1. Cu$_2$Na$_4$S$_3$ in C2/m, no spin: r2SCAN meta-GGA theoretical energy band gap 1.78 eV
2. Ca3Lu in Pm-3m: r2SCAN meta-GGA volume 39.0 Å³/atom
3. KAlH4 in I41/a: HSE06 hybrid DFT theoretical energy band gap 5.90 eV
4. Co$_5$P$_3$Sr in Cmcm: r2SCAN meta-GGA volume 13.1 Å³/atom
5. AcIS in Pnma: r2SCAN meta-GGA mass per unit volume 6.71 g/cm^3, energy above the convex hull of competing phases 28 meV per atom, cohesive energy (E$_{coh}$) 4.82 eV/atom
6. CaFeN in P4$_2$/mmc: r2SCAN meta-GGA net spin moment 0.00 μ_B/atom
7. BaF$_2$ in P2$_1$/m: HSE06 hybrid DFT theoretical smallest direct band-gap energy E$_g$,dir 8.16 eV, mass per unit volume 5.02 g/cm^3, energy above the convex hull of competing phases 47 meV per atom [observed: BaF2 (cubic, Fm-3m): density 4.83 g/cm³ (298 K); BaF2 (fluorite, Fm-3m): smallest direct gap 11.0 eV (single crystal, Γ15-Γ1 interband transition, above exciton peak, reflection spectra)]
8. IrNiSc in Imma: r2SCAN meta-GGA shear modulus μ 79.4 GPa, Young's modulus 210 GPa
9. LiMn$_2$O$_4$ in Fd$\bar{3}$m: DFT (PBE) volume 9.7 Å³/atom [observed: volume 10.02 Å³/atom (diffraction)]
10. B$_2$Ir$_2$Ru in R3m, no spin: r2SCAN meta-GGA bulk modulus B$_0$ 318 GPa
11. MgP$_2$Sr$_2$ in P2$_1$/c, gap: HSE06, wavelength: 589, thickness: 500: an independent-particle absorption spectrum (r2SCAN+rVV10, shifted to HSE06's gap) theoretical absorption onset relative to the band gap 0.09 eV, polarization-dependent absorption edge shift 0.38 eV, optical absorption coefficient α at 589 nm 0.00 per μm, theoretical maximum solar cell efficiency for a film 500 nm thick 11.8 %, n at 589 nm 2.98, optical anisotropy Δn (589 nm) 0.139
12. KMoNbO$_6$ in Cm: r2SCAN meta-GGA mass per unit volume 4.26 g/cm^3, cohesive energy (E$_{coh}$) 5.78 eV/atom
13. Cr$_3$LuMg$_2$S$_8$ in R$\bar{3}$m: r2SCAN meta-GGA mass per unit volume 3.78 g/cm^3, energy above the convex hull of competing phases 37 meV per atom, cohesive energy (E$_{coh}$) 4.43 eV/atom
14. RbAg3Se2 in C2/m: DFT (PBE) enthalpy of formation -0.43 eV/atom
15. CaZn(CO3)2 in R32: HSE06 hybrid DFT theoretical smallest direct band-gap energy E$_g$,dir 6.36 eV, mass per unit volume 3.39 g/cm^3 [observed: CaZn(CO3)2 (minrecordite, R-3): density 3.45 g/cm³ (given as specific gravity)]
16. Be$_2$Co$_8$Fe$_3$Si$_3$ in Pm$\bar{3}$m: r2SCAN meta-GGA net spin moment 1.00 μ_B/atom